Calculated properties

At the HSE06@PBE level, the (110) zinc-blende boron monophosphide surface (t_film = 6.4 Å) shows a calculated smallest valence-to-conduction band gap at the same k-point of 2.334 eV. Experiment gives BP (F-43m) a smallest direct gap of 4.25 eV (film, photo- and electroreflectance).
According to r²SCAN, the (0001) beta-trisilicon tetranitride surface (space group P6_3/m) (t_film = 5.9 Å) has a calculated smallest valence-to-conduction band gap at the same k-point of 2.692 eV. In the lab, bulk Si3N4 (cubic spinel, Fd-3m) shows a band gap of 4.8 eV (powder, soft X-ray absorption and emission spectroscopy).
At the AM05 level, the (11-20) surface of CdHgSeTe (space group R3m) (6.7 Å film) shows a calculated smallest valence-to-conduction band gap at the same k-point of 1.238 eV.
According to HSE06+D3(BJ), the (001) rock-salt barium monoselenide surface (t_film = 13.1 Å) has a calculated smallest valence-to-conduction band gap at the same k-point of 2.699 eV. Experiment gives bulk BaSe (NaCl structure, Fm-3m) a smallest direct gap of 3.66 eV (2 K, at X).
According to GGA-PBE, the (100) Zr4CAs4 surface (space group I4/mmm) (t_film = 9.3 Å) has a calculated smallest valence-to-conduction band gap at the same k-point of 0.256 eV.
According to r²SCAN+D3(BJ), WMo3SSe7 (space group Cm) has a calculated smallest valence-to-conduction band gap at the same k-point of 1.486 eV.
According to DFT-LDA, a two-dimensional crystal of Hf2SnS6 (space group C2/m) (1L) has a calculated smallest valence-to-conduction band gap at the same k-point of 1.482 eV.
According to GGA-PBE, the (11-20) surface of Ca2NH (space group P-3m1) (7.0 Å film) has a calculated smallest valence-to-conduction band gap at the same k-point of 0.891 eV.
According to GGA-PBEsol, MgHgZnTe3 (space group P3m1) has a calculated smallest valence-to-conduction band gap at the same k-point of 0.426 eV.
According to r²SCAN, the (11-20) Y2CH2 surface (space group P-3m1) (t_film = 3.6 Å) has a calculated smallest valence-to-conduction band gap at the same k-point of 1.170 eV.
At the PBE+rVV10L level, tungsten(VI) sulfide (space group P4/ncc) shows a calculated smallest valence-to-conduction band gap at the same k-point of 0.819 eV.
According to PBE+D3(BJ), a sheet of Ga2TeSe (space group Cm) (2 layers) has a calculated smallest valence-to-conduction band gap at the same k-point of 1.259 eV. Experiment gives GaTe0.5Se0.5 (alloy, monoclinic, C2/m) a band gap of 1.8 eV (nanostructure, photoluminescence).
At the GGA-PBEsol level, a two-dimensional crystal of Bi2Te2S (space group R3m) (2 monolayers) shows a calculated smallest valence-to-conduction band gap at the same k-point of 0.511 eV. In the lab, bulk Bi2Te2S (R-3m) shows a band gap of 0.22 eV (polycrystal, from the Seebeck coefficient against temperature).
According to r²SCAN+rVV10, MgZnI4 (space group P2/m) has a calculated smallest valence-to-conduction band gap at the same k-point of 2.790 eV.
According to GGA-PBEsol, the (010) surface of Ga5P4As (space group Cm) (3.9 Å film) has a calculated smallest valence-to-conduction band gap at the same k-point of 1.907 eV. As measured, GaP0.8As0.2 (alloy, F-43m) has a smallest direct gap of 2.44 eV (polycrystal, 1e+17 carriers per cm³, 300 K, electroreflectance).
At the PBE+D3 level, a (110) slab of indium monophosphide (around 8 angstroms thick, outermost phosphorus swapped out for antimony) shows a calculated smallest valence-to-conduction band gap at the same k-point of 0.708 eV.